Simulation summary

When AuInSn2 [P-3m1] is calculated with PBEsol, the V/N is 26 Å^3/atom.
When ilmenite CdSnO3 [R-3] (-1% biaxial strain in the (0001) plane) is calculated with PBEsol, the elastic strain energy is 2.539 meV atom⁻¹ and the average of the two in-plane principal stresses (tension taken as positive) is -2.965 GPa.
We ran PBE+D3 on Ge2N2O [Imm2] (+3% uniaxial strain along [010], other dimensions held) and found that its electron effective mass m* is 0.33 m_0.
We ran PET-OMAD-S (machine-learned potential) on LiGaS2 [P2_1] (+3.6% [100] uniaxial strain, lateral dimensions fixed) and found that its elastic strain energy is 5.647 meV atom⁻¹ and its σ_uniaxial (tensile > 0) is 2.462 GPa.
We ran PBE on shandite-type Co3Sn2S2 and found that its a-axis lattice constant is 5.388 Å, its lattice constant c is 13.17 Å, its crystallographic density D_x is 7.198 g/cc, its avg. NN distance r_NN is 2.316 Å, its shortest Sn–X distance (X in the first shell) is 2.690 Å and its longest center-to-vertex distance in the Sn coordination polyhedron is 2.882 Å. Experimentally, it has a = 5.359 Å (rhombohedral, 110 K) and a density of 7.29 g/cm³ (rhombohedral, 123 K, calculated from X-ray cell).
When ordered In0.5Ga0.5Se [R3m] (+1% isotropic strain within the (0001) plane) is calculated with PBE+D3(BJ), the strain component in the direction normal to (0001) is -0.696 %.
When PbSn4Se5 [I4/mmm] (+2.4% isotropic strain within the (001) plane) is calculated with r2SCAN, the V/N is 29 Å^3/atom.
We ran LDA on BiSb3Se6 [R3m] (-1.5% isotropic strain within the (0001) plane) and found that its calculated band-gap energy is 0.0 eV.
We ran PBEsol on GeSi2O6 [C2] and found that its mean bond length between the Ge site and its 4 nearest neighbours is 1.741 Å.
When MnCr2S4 [C2/m] is calculated with r2SCAN, the maximum site-projected spin moment is 4.116 Bohr magnetons. In the lab, MnCr2S4 (Fd-3m) shows an ordered moment of 4.7 μB (powder, for Mn, 4.2 K, neutron diffraction).
We ran PET-OMat-S+D3(BJ) (machine-learned potential) on Bi5SbSe6 [P3m1] and found that its V/N is 29 Å^3/atom.
We ran PBEsol on Al3SbAs2 [P3m1] and found that its V/N is 25 Å^3/atom.